First-principles data

trigonal WZrC (#156) / DFT-PBEsol / density of states N(E) averaged over approximately EF ± 0.2 eV 0.576 states/eV per atom / average vF 2.129 10⁵ m/s / arithmetic mean of the Voigt and Reuss shear moduli 67.83 GPa / Hill Young's modulus EH 185.3 GPa / elastic constant C11 397.2 GPa / elastic constant C12 157.3 GPa
tetragonal Si2GeSn (#115), -1.5% biaxial strain in the (001) plane, other dimensions held / mBJ / theoretical smallest valence-to-conduction band gap at the same k-point 0.911 eV
rock-salt MgO / GW (G0W0@PBE) / theoretical smallest valence-to-conduction band gap at the same k-point 7.162 eV [observed: band gap 7.8 eV]
hcp La (P63/mmc) / DFT-r2SCAN / unscreened plasma energy averaged over polarisation directions 4.891 eV / intraband plasma energy for polarisation parallel to the basal plane 4.606 eV / Drude ħω_p (c-axis component) 5.416 eV / orientation-averaged ρλ product 9.488 10⁻¹⁶ Ω m² / (ρλ)_ab 11.31 10⁻¹⁶ Ω m² / ρ × λ parallel to the c axis 7.174 10⁻¹⁶ Ω m²